First-principles data

compound; symmetry; system; method; remark; result; experiment
wurtzite magnesium selenide; -; +2.25% uniaxial strain parallel to [1-100]; DFT (PBEsol); -; calculated band gap 2.43 eV; unstrained MgSe (zinc blende, F-43m): band gap = 4.05 eV (300 K)
rubidium cadmium chloride; P63/mmc, No. 194; -; DFT (r2SCAN); -; formation energy -1.74 eV per atom; RbCdCl3 (Pnma): formation enthalpy = -856.3 kJ/mol (by solution calorimetry)
NiPt2CoSi2; R3m, No. 160; +1.5% (0001) biaxial strain, out-of-plane dimension fixed; r2SCAN+rVV10; -; "density of states within about 0.2 eV of the Fermi level 0.340 states/eV per atom; energy relative to the unstrained cell 9.561 meV/atom; mean in-plane stress, positive in tension 7.231 GPa"; -
Pt5Mn; P4/mmm, No. 123; -; MACE-MPA-0 (machine-learned potential); not the ground state; "elastic constant C44 80.03 GPa; Poisson's ratio (Hill average) 0.374; longitudinal speed of sound in a polycrystal 4.144 km/s; transverse speed of sound in a polycrystal 1.860 km/s; elastic Debye temperature 250.9 K"; -
LaBaNO; R3m, No. 160; -; DFT (PBEsol); -; lowest optical phonon at the zone centre (negative if imaginary) 52.72 cm⁻¹; -
Sn2ZrS5Se; Cm, No. 8; -; r2SCAN+rVV10; -; formation energy -0.94 eV per atom; -
AgCu8; I4/mmm; -; EAM (force field); -; volume 12.5 Å³ per atom; -
ZrReSeTe3; P3m1; -; r2SCAN+rVV10; -; density of states within about 0.2 eV of the Fermi level 0.587 states/eV per atom; -
Sr2LiAsO; P4/mmm, No. 123; -; hybrid DFT (HSE06); -; volume 21.1 Å³ per atom; -
zirconium germanate; Cmmm, No. 65; -; DD-r2SCANH; -; calculated smallest direct gap 3.768 eV; -
CsK4CuO2Se; P4/mmm; -1.5% uniaxial strain along [001]; DFT (PBEsol); without LO-TO splitting; highest zone-center phonon frequency 645 cm⁻¹; -
TeOH2; Pca21, No. 29; -; vdW-DF2; -; volume 15.3 Å³ per atom; -